Simulation summary

At the hybrid DFT (HSE06) level, KSnIO6 (P312) shows a static dielectric constant κ of 6.5. At the DFT (r2SCAN) level, ordered ZnSn0.5Ge0.5N2 (I-4) shows a density of 6.35 g/cm³, an E_hull (compound itself excluded from the hull) of 15 meV atom⁻¹ and a cohesive energy Ec of 3.85 eV/atom. At the r2SCAN+rVV10 level, Pd3Te2(130) (Cmcm) shows a specific surface energy of 0.77 J m-2. According to DFT (r2SCAN), ZnCr5Se8 (C2/m) has a density of 5.66 g/cm³, an E_hull (compound itself excluded from the hull) of 55 meV atom⁻¹, a cohesive energy Ec of 3.59 eV/atom and a total DOS at the Fermi energy of 0.16 per eV per atom. According to r2SCAN with independent particles and HSE06's gap, where absorption reaches 1 per μm, Hg2ZnS3 (Cmc2_1) (gap: HSE06, wavelength: 589, thickness: 500) has a threshold energy hν for an absorption coefficient of 1 per micron of 1.39 eV. At the DFT (r2SCAN) level, MgSnAsP (I2_12_12_1) shows a lattice thermal conductivity κa at 300 K from r2SCAN BTE calculations of 12.85 W/(m·K), a r2SCAN lattice thermal conductivity κL in the b direction at 300 K from the phonon Boltzmann equation of 13.41 W/(m·K), a c-axis phonon thermal conductivity κph at T = 300 K (Boltzmann transport equation, r²SCAN meta-GGA) of 13.89 W/(m·K), a Λ at κ_cum/κL = 0.5 (r2SCAN phonon BTE, 300 K) of 218.3 nm, a lattice contribution to the thermal conductivity at 300 K (directional average, single isotope per element, r2SCAN + BTE) of 13.81 W/(m·K) and a fractional four-phonon contribution to the inverse lifetime of heat-carrying phonons at 300 K from Boltzmann transport theory at the r2SCAN level of 8.3 %. According to DFT-PBEsol, NaCd2(10-12) (P6/mmm) has an electron work function of 3.18 eV. According to r2SCAN, from the optical spectrum, Ca2Pd3Ge (R-3m) (wavelength: 1240, thickness: 10) has an intraband plasma energy ħω_p of 4.18 eV. According to a fit to the RPA's screening (on r2SCAN's bands), scandium oxysulfide (Sc2O2S) (P6_3/mmc) has a range-separation parameter of the model dielectric function of 1.43 Å⁻¹. According to r2SCAN+rVV10, RbCuO (I4/mmm) has a mean atomic volume of 21.2 Å³/atom. Experiment gives it a volume of 22.04 Å³/atom (diffraction). At the DFT (r2SCAN) level, PrCoGe (P4/nmm) shows a density of 7.34 g/cm³, an E_hull (compound itself excluded from the hull) of 37 meV atom⁻¹ and a total DOS at the Fermi energy of 0.39 per eV per atom. At the isotropic Eliashberg theory in r2SCAN level, Mg6Pd (Cmcm) shows a superconducting transition temperature from isotropic Eliashberg theory of 0.0 K.